Calculated properties

When CoIrO2 (R-3m) is calculated with r2SCAN+U, the formation energy from the elements is -0.93 eV per atom. When CdCN2 (I-4m2) is calculated with DFT-r2SCAN, the calculated density is 3.78 g cm⁻³, the formation energy with respect to competing phases is 68 meV per atom and the cohesive energy is 4.52 eV per atom. We ran r2SCAN+rVV10 on Ba2HgO3 (P-6m2) and found that its formation energy from the elements is -2.08 eV per atom. We ran DFT-PBEsol on YAu4Si2 (Cmmm) and found that its temperature coefficient of the phonon-limited resistivity at 300 K is 0.35 % per K. We ran r2SCAN+rVV10 on AlSeBr (P21/c) and found that its atomic volume is 27.7 Å^3/atom. When Rb2Ti2O5 (C2/m) is calculated with DFT-r2SCAN, the atomic volume is 16.6 Å^3/atom. We ran r2SCAN+rVV10 on KVBr6 (Pa-3) and found that its net magnetic moment μ is 0.00 Bohr magnetons per atom. When Zr2Te3Cl8 (C2) is calculated with HSE06+D3, the atomic volume is 30.7 Å^3/atom. We ran DFT-HSE06 on MgCN2 (magnesium cyanamide) (P63/mmc) and found that its calculated E_g is 5.04 eV. We ran PBEsol, from the optical spectrum on PtZnSn (F-43m) (wavelength: 633, thickness: 10) and found that its plasma frequency of the Drude term is 7.94 eV. We ran DFT-r2SCAN on WPdP8 (C2) and found that its formation energy from the elements is -0.18 eV per atom. We ran DFT-PBEsol on Zr3Cd2 (I4/mmm) and found that its atomic volume is 21.0 Å^3/atom. We ran a calculation of effective masses (r2SCAN on HSE06's structure, without spin-orbit coupling) on Na3SbSeS3 (R3m) and found that its energy separation between the VBM and the opposite-spin valence band edge is 0.00 eV. When Sc2UO5F2 (P4/mmm) is calculated with DFT-r2SCAN, the net magnetic moment μ is 0.00 Bohr magnetons per atom. When Ge2TeSe (R3m) (gap: G0W0, wavelength: 1064, thickness: 500) is calculated with DFT-r2SCAN, the calculated Kane energy parameter of the lowest vertical band-to-band transition is 2.31 eV. We ran optB86b-vdW on Tl2PbGeI6 (R3) and found that its formation energy from the elements is -0.49 eV per atom. When WTe2O7 (Pmn21) is calculated with r2SCAN+D4, the static dielectric constant is 16.9. When double perovskite LiSr2ReO6 (Fm-3m) is calculated with DFT-r2SCAN, the calculated density is 6.38 g cm⁻³, the formation energy with respect to competing phases is 6 meV per atom and the cohesive energy is 5.55 eV per atom. When TlNi2S3 (P-3m1) is calculated with DFT-r2SCAN (remark: without LO-TO splitting), the top zone-centre optical mode is 376 cm^-1. We ran DFT-r2SCAN on PaPd2Ge2 (I4/mmm) and found that its formation energy from the elements is -0.63 eV per atom. We ran DFT-r2SCAN on TlCuHfS3 (Cmcm) and found that its atomic volume is 21.5 Å^3/atom. When akimotoite (magnesium metasilicate) is calculated with DFT-HSE06 (remark: without LO-TO splitting), the top zone-centre optical mode is 804 cm^-1. As measured, MgSiO3 (R-3) has a highest zone-centre phonon of 802 cm⁻¹ (powder, 293 K, Raman spectroscopy). When Be3Al3C3N (R3m) is calculated with DFT-r2SCAN, the calculated smallest direct band-gap energy E_g,dir is 2.83 eV. When K2Na(BF4)3 (P212121) is calculated with r2SCAN+rVV10, the formation energy with respect to competing phases is 43 meV per atom.